First-principles data

According to PBEsol, DyCuZnAl2 [I4mm] has a cell volume per atom of 17.2 Å³ per atom.
According to HSE06, LiIn₂AsS₂ [#119] has a cell volume per atom of 24.6 Å³ per atom.
In experiments on Al2O3 (R-3c), the volume is 8.47 Å³/atom (300 K, diffraction). According to r²SCAN, aluminium oxide (Al₂O₃) [#55] has a cell volume per atom of 12.0 Å³ per atom.
At the r2SCAN+U level, LiV₂O₂F [#164] shows a cell volume per atom of 10.4 Å³ per atom.
At the r²SCAN level, TiWP₂ [#187] shows a cell volume per atom of 14.8 Å³ per atom.
According to r2SCAN+rVV10, Te₄Se [#152] has a cell volume per atom of 32.6 Å³ per atom.
According to r²SCAN, Cs2CaO2 [Pna21] has a cell volume per atom of 25.3 Å³ per atom.
According to r²SCAN, PtAu₃H [#160] has a cell volume per atom of 14.6 Å³ per atom.
According to r²SCAN, Zr₂TiN₄ [#14] has a cell volume per atom of 11.8 Å³ per atom.
At the r²SCAN level, BaSc3Te6 [C2/m] shows a cell volume per atom of 36.8 Å³ per atom.
In experiments on PdCu (Pm-3m), the volume is 13.34 Å³/atom (diffraction). According to r²SCAN, B2 PdCu [#221] has a cell volume per atom of 13.2 Å³ per atom.
According to PBEsol, TiCo₄Be₃ [#123] has a cell volume per atom of 9.5 Å³ per atom.
At the r²SCAN level, ScTa₂N₃ [#166] shows a cell volume per atom of 10.7 Å³ per atom.
According to r²SCAN, Ca3HfAs2F4 [P-3m1] has a cell volume per atom of 17.2 Å³ per atom.
As measured, CdPo (F-43m) has a volume of 37.01 Å³/atom (diffraction). At the r2SCAN+rVV10 level, CdPo [F-43m] shows a cell volume per atom of 37.7 Å³ per atom.
According to PBEsol, VWTc2 [Fm-3m] has a cell volume per atom of 14.2 Å³ per atom.